Compound & Symmetry & System & Functional & Remark & Result & measured \\
\hline
monoclinic CdK₂SbH (100) surface & No. 11 & 7.1 Å thin film & HSE06 & - & ionization potential 2.18 eV & - \\
monoclinic ordered Al₀.₅Ga₀.₅N & No. 8 & - & r2SCAN & - & length of lattice vector a 5.449 angstrom; unit-cell edge length b 3.146 angstrom; c-axis lattice parameter 10.18 angstrom; ρ 4.744 g/cc; average nearest-neighbor distance 1.909 angstrom; average bond length from Ga to its 4 closest atoms 1.940 angstrom & - \\
monoclinic SnZnBa₂ (010) surface & No. 11 & 12.0 Å thin film & PBEsol & - & electron affinity (EA) 2.64 eV & - \\
orthorhombic La₈N₂P₄BiSb & No. 38 & - & MACE-MPA-0 (machine-learned potential) & - & E_f -1.42 eV atom⁻¹ & - \\
rhombohedral Ni₃Ba (11-20) surface & No. 166 & 10.2 Å thin film & HSE06 & doubtful: it includes the strain energy of another functional's geometry & surface energy 1.06 J/m^2 & - \\
trigonal PbLa₂I₂ & No. 164 & Y replacing La (Y_La), 1 of 14 replaced & rVV10 & - & substitution energy E_sub 0.33 eV & - \\
monoclinic TiY₅N₆ & No. 12 & O replacing N (O_N) (site 1 of 2), 1 of 18 replaced & r²SCAN+D3(BJ) & doubtful: it includes the strain energy of another functional's geometry & substitution energy E_sub -2.78 eV & - \\
B2 RhAl & Pm-3m & Li substituting for Al, 1 in 16 & WC & - & near-Fermi-level density of states (DOS, window half-width ≈ 0.4 eV) 0.199 states/eV per atom & - \\
Ca2BiSb & R3m & neutral Ca vacancy (site 2 of 2), 32-atom cell & optB88-vdW & - & near-Fermi-level density of states (DOS, window half-width ≈ 0.4 eV) 0.268 states/eV per atom & - \\
fluorite-type AmO₂ & - & - & vdW-DF-cx+U & doubtful & near-Fermi-level density of states (DOS, window half-width ≈ 0.4 eV) 0.539 states/eV per atom; spin polarization P close to the Fermi level 100 % & - \\
monoclinic ordered InGaS₀.₅Te₂.₅ (010) surface & No. 8 & 4.2 Å thin film & PBEsol & - & electron affinity (EA) 4.13 eV & - \\
tetragonal In₂CdO₄ & No. 141 & As replacing Cd (As_Cd), 1 of 4 replaced & r²SCAN+rVV10 & - & substitution energy E_sub 2.68 eV & - \\
Ta3W2Mo & P2/m & (100) surface, 11.2 Å film & HSE06 & - & near-Fermi-level density of states (DOS, window half-width ≈ 0.2 eV) 0.727 states/eV per atom & - \\
tetragonal Hf₃Sr₂BaO₉ & No. 123 & neutral Hf monovacancy (V_Hf) (site 2 of 2), 30-atom cell, chemical potentials of the pure elements & HSE06 & doubtful: it includes the strain energy of another functional's geometry & energy of formation 19.77 eV & - \\
tetragonal USbTe & No. 129 & - & HSE03 & - & calculated bandgap energy 0.00 eV & band gap 0 eV (a metal, no gap) \\
tetragonal InZnZr₂ & No. 139 & - & BEEF-vdW & - & near-Fermi-level density of states (DOS, window half-width ≈ 0.2 eV) 0.783 states/eV per atom; average vF 4.138 10⁵ m/s & - \\
rhombohedral ordered In₀.₅Ga₀.₅P₀.₅As₀.₅ & No. 160 & neutral As monovacancy (V_As) (site 2 of 4), 48-atom simulation cell & HSE06 & doubtful & calculated max. energy gap near EF 0.429 eV; net spin magnetic moment per cell 1 Bohr magnetons & - \\
monoclinic AgIBr₂ & No. 12 & - & PBEsol & - & lowest q = 0 optical phonon frequency ν_opt (minus sign if imaginary) 38.00 cm-1 & - \\
orthorhombic WTi₅Ge₂Si₂ (010) surface & No. 65 & 4.4 Å thin film & PBEsol & - & near-Fermi-level density of states (DOS, window half-width ≈ 0.2 eV) 0.778 states/eV per atom & - \\
orthorhombic CuLaO₃ & No. 74 & - & HSE12s & - & near-Fermi-level density of states (DOS, window half-width ≈ 0.4 eV) 0.191 states/eV per atom & - \\
orthorhombic GaTi₃O (110) surface & No. 63 & 8.9 Å thin film & SG4 & doubtful: it includes the strain energy of another functional's geometry & surface energy 2.30 J/m^2 & - \\
tetragonal NpB₆ & No. 123 & neutral B monovacancy (V_B) (site 1 of 2), boron-rich, 28 atoms/cell & BEEF-vdW & doubtful: it includes the strain energy of another functional's geometry & energy of formation 2.77 eV & - \\
rhombohedral Al₉PtMo₂ & No. 146 & - & LDA & - & near-Fermi-level density of states (DOS, window half-width ≈ 0.4 eV) 0.404 states/eV per atom & - \\
orthorhombic InAgTe₂ & No. 33 & Pb replacing In (Pb_In), 1 of 8 replaced & LDA & doubtful: it includes the strain energy of another functional's geometry & substitution energy E_sub 1.03 eV & - \\
tetragonal W₅V₃ & No. 123 & - & PBEsol & - & calculated bandgap energy 0.00 eV & - \\
orthorhombic PtCoFe₂B₂ & No. 42 & neutral B monovacancy (V_B), 36-atom cell, chemical potentials of the pure elements & HSE06 & doubtful: it includes the strain energy of another functional's geometry & energy of formation -0.12 eV & - \\
trigonal ordered Cd₀.₅Hg₀.₅Te (11-20) surface & No. 156 & 4.6 Å thin film & HSE06 & - & average nearest-neighbor distance 2.746 angstrom; film thickness (nucleus to nucleus) 2.779 angstrom; separation of the closest pair of atoms 2.735 angstrom & - \\
trigonal MoTaAs₂ (10-10) surface & No. 164 & 8.6 Å thin film & PBEsol & - & work function 4.60 eV & - \\
Ba2LaCu3O7 & P4mm & Cl substituting for O (site 3 of 4), 1 in 28 & optB88-vdW & - & near-Fermi-level density of states (DOS, window half-width ≈ 0.4 eV) 0.370 states/eV per atom & - \\
tetragonal ordered W₀.₈Mo₀.₂ & No. 87 & neutral W antisite on the Mo site (W_Mo), 25-atom simulation cell & PBEsol & - & near-Fermi-level density of states (DOS, window half-width ≈ 0.4 eV) 0.528 states/eV per atom & - \\
tetragonal AgPt (110) surface & No. 129 & 3.9 Å thin film & PBEsol & doubtful & near-Fermi-level density of states (DOS, window half-width ≈ 0.2 eV) 1.273 states/eV per atom & - \\
monoclinic Nb₂Ti₃C₄ & No. 12 & N replacing C (N_C) (next to 1 Nb and 5 Ti), 1 of 12 replaced & r²SCAN+rVV10 & - & substitution energy E_sub -1.98 eV & - \\